DFT results

As measured, unstrained NbN (P-6m2) has a volume of 10.44 Å³/atom (diffraction). PBEsol predicts that WC-type niobium nitride (under biaxial strain of +1.5% in the (0001) plane) has a mean atomic volume of 10.9 Å3/atom.